CaCu2Ge2 (I4/mmm): theory against experiment

Lattice constant c: calculated: DFT (PBEsol) 10.09 Å; r2SCAN meta-GGA 10.15 Å | lab: 10.232 Å (ThCr2Si2 type)
Lattice constant a: calculated: r2SCAN meta-GGA 4.12 Å; DFT (PBEsol) 4.098 Å | lab: 4.139 Å (ThCr2Si2 type); 4.14 Å